First-principles data

| Formula | Symmetry | Case | Method | Result | measured |
|---|---|---|---|---|---|
| Pt | Fm-3m | - | PBE | a-axis lattice constant 3.968 angstrom; volumetric mass density 20.75 g/cm^3; mean nearest-neighbour distance 2.806 angstrom; shortest interatomic distance 2.806 angstrom | a = 3.92 Å (fcc), density 21.5 g/cm³ (native platinum) |
| Ge3N4 | No. 220 | neutral N vacancy, calculated in a cell of 28 atoms | PBEsol | total spin magnetic moment of the cell 0.926 μB; maximum local spin moment 0.068 μB | - |